First-principles data

Compound	Space group	experiment	Theory	Volume [Å³ per atom]
IrNiSn4	P4/mmm	-	GGA-PBEsol	20.5
tetragonal NaH$_3$ZnO$_3$	P4$_2$bc	-	HSE	9.8
rhombohedral Cu$_7$Al$_6$	R-3m	-	r²SCAN	13.2
ZnInAsTe	R3m	-	GGA-PBEsol	28.1
orthorhombic Ca$_2$Cu$_3$O$_5$	Cmmm	-	r²SCAN	11.7
tetragonal SrMnPdAs$_2$	I-4m2	-	r²SCAN	20.7
orthorhombic Fe$_3$Ga	Cmcm	Fe3Ga (Pm-3m): volume 12.67 Å³/atom (diffraction)	GGA-PBEsol	11.6
RhIn4	P4/mmm	-	PET-MAD-S 1.6 (machine-learned potential)	23.8